Crystal, Space group, System, Method, Remark, Result, experiment
trigonal BaSr2ZnSi2O8, "P-3m1, no. 164", (11-20)-plane biaxial strain: -2.25%, r2SCAN, -, lowest q = 0 optical phonon frequency ν_opt (minus sign if imaginary) 25.84 cm^-1; average high-frequency dielectric constant 3.286; directionally averaged long-wavelength refractive index 1.813, -
Ba2Pd, I4/mmm, -, HSE06, -, bulk elastic modulus 18 GPa, -
Mg4SnSe5, Immm, -, PET-OMAD-S (machine-learned potential), -, formation energy -1.07 eV atom⁻¹, -
monoclinic Cd6S5Te, "Cm, no. 8", -, vdW-DF2, doubtful: it includes the strain energy of another functional's geometry, formation energy -0.64 eV atom⁻¹, -
trigonal Pb2SnSSe2, "P-3m1, no. 164", -, vdW-DF2, -, mean atomic volume 31.5 Å³/atom, -
monoclinic LaMg2Zn2, "C2/m, no. 12", -, HSE06, doubtful: it relaxed to a cell whose proportions differ from the given one's by over 8%, lowest q = 0 optical phonon frequency ν_opt (minus sign if imaginary) 90.90 cm^-1, -
CsK3Au2Sb2, Pm, -, r2SCAN, -, lowest q = 0 optical phonon frequency ν_opt (minus sign if imaginary) 34.74 cm^-1, -
orthorhombic Ba2CuNiGe6, "Amm2, no. 38", -, HISS+SOC, -, calculated band gap 0.00 eV, -
orthorhombic Sr2CdSb2, "Cmc2_1, no. 36", -, HSE06, -, calculated band gap 1.24 eV, -
tetragonal CaCo2SiGe, "I4mm, no. 107", -, PBEsol, -, elastic stiffness constant C33 173.9 GPa; elastic stiffness constant C44 82.18 GPa; direction-averaged Drude plasma frequency 3.883 eV; free-carrier plasma energy in the ab plane 3.469 eV; Drude plasma energy ħω_p along the c axis 4.601 eV; direction-averaged ρλ 16.03 10⁻¹⁶ Ω m², -
orthorhombic SiGeCl4, "Pmn2_1, no. 31", (100)-plane biaxial strain: +3%, HSE06+D3, -, calculated minimum vertical band gap 2.995 eV; strain energy E_s 1.340 meV atom⁻¹; mean in-plane normal stress in the tension-positive convention 0.292 GPa, -
tetragonal VIr2Zn, "P4/mmm, no. 123", 4 GPa, PBEsol, -, mean atomic volume 13.3 Å³/atom, -
tetragonal VPd2Zn, "P4/mmm, no. 123", -, HSE06, -, lowest q = 0 optical phonon frequency ν_opt (minus sign if imaginary) 103.3 cm^-1, -
tetragonal YIn4N5, "I-4m2, no. 119", -, PET-OMat-S (machine-learned potential), -, formation energy -0.27 eV atom⁻¹, -
monoclinic Ag2ZnSiO4, "Pc, no. 7", (001)-plane biaxial strain: +3%, PBEsol, -, mean atomic volume 13.0 Å³/atom, unstrained Ag2ZnSiO4 (Pc): volume = 12.98 Å³/atom (diffraction)
hcp Pd, P63/mmc, -, SG4, -, mean atomic volume 14.6 Å³/atom, Pd (Fm-3m): volume = 14.71 Å³/atom (diffraction)
tetragonal MgZn4SSe4, "I-4m2, no. 119", -2% uniaxial strain parallel to [001], LDA, -, strain energy E_s 1.277 meV atom⁻¹; σ_uniaxial (tensile > 0) -0.895 GPa, -
tetragonal TaNbCo2Si2, "P-4m2, no. 115", (001)-plane biaxial strain: -1.5%, MACE-MPA-0 (machine-learned potential), -, strain energy E_s 6.450 meV atom⁻¹; mean in-plane normal stress in the tension-positive convention -4.541 GPa, -
Al5P2AsN2, I-4m2, at 1.5 GPa, HSE06, -, calculated minimum vertical band gap 2.498 eV, -
tetragonal TaV2Mo5, "I4/mmm, no. 139", -, PBEsol, -, lowest q = 0 optical phonon frequency ν_opt (minus sign if imaginary) 159.3 cm^-1; phonon-limited basal-plane resistivity at room temperature 4.862 uOhm cm; phonon-limited electrical resistivity ρ_c at room temperature 4.914 uOhm cm; electron-phonon coupling parameter 0.257; electron mean free path (EMFP) at room temperature 15.87 nm, -
tetragonal Hf3Rh2Pt, "P4/mmm, no. 123", -, PBEsol, -, formation energy -0.85 eV atom⁻¹, -
cubic W, "Pm-3n, no. 223", "biaxially strained by +1.5% in the (001) plane, cell otherwise fixed", AM05, -, density of electronic states g(E) within roughly 0.2 eV on either side of the Fermi level 0.310 states/eV per atom; strain energy E_s 17.17 meV atom⁻¹; mean in-plane normal stress in the tension-positive convention 11.42 GPa, -
hexagonal Sc2TeS, "P6_3/mmc, no. 194", -, r2SCAN, -, volumetric mass density 4.925 g/cc; nearest-neighbor distance averaged over all atoms 2.681 Å; lattice parameter a 3.851 Å; c-axis length 13.10 Å; average of the 3 shortest interatomic distances from the Sc site 2.588 Å, -
Zn3S2Te, P3m1, -1.5% biaxial strain in the (0001) plane, PBEsol on HSE06 bands + spin-orbit coupling, -, electron mobility averaged over all directions at room temperature 451.0 cm²/Vs; mean electron mobility in the plane of strain at room temperature 426.5 cm²/Vs; out-of-plane electron mobility at room temperature under in-plane strain 499.9 cm²/Vs; p-type carrier mobility at room temperature (orientational average) 115.4 cm²/Vs; average hole mobility in the strained plane at room temperature 172.2 cm²/Vs; mobility of holes along the normal to the strained plane at room temperature 1.778 cm²/Vs, -
monoclinic Sr5Te3SSe, "Cm, no. 8", -, HSE06, doubtful: it includes the strain energy of another functional's geometry, mixing energy relative to Sr5S4Se and Sr5Te4Se in the C2/m structure 23.16 meV atom⁻¹, -
trigonal InAl3P4, "P3m1, no. 156", -, RPA@r²SCAN, -, formation energy -0.67 eV atom⁻¹, -
Cd3HgSSe3, Amm2, -, LDA, -, isotropic shear modulus μ (Hill approximation) 13.93 GPa; E_Hill 39.08 GPa; ν_VRH 0.403; longitudinal wave speed c_L in a polycrystal 3.660 km/s; transverse elastic wave velocity in the polycrystal 1.476 km/s; elastic Debye temperature θ_D 167.6 K, -
monoclinic LiGaSTe, "Cc, no. 9", -, r²SCAN+D3(BJ)-ATM, -, average high-frequency dielectric constant 5.806; directionally averaged long-wavelength refractive index 2.410, -
In3Ga2AlSb6, C222, -, GW (G0W0@r²SCAN), -, calculated minimum vertical band gap 0.630 eV, -
trigonal Ta2Ru, "P-3m1, no. 164", -, SCAN, -, formation energy -0.37 eV atom⁻¹, -
tetragonal V2Te, "P4/nmm, no. 129", -, vdW-DF3-opt2, -, formation energy -0.14 eV atom⁻¹, -
rhombohedral Cs3Sc2AlSb3H3, "R3, no. 146", -, LDA, -, electron band mass 1.02 m₀, -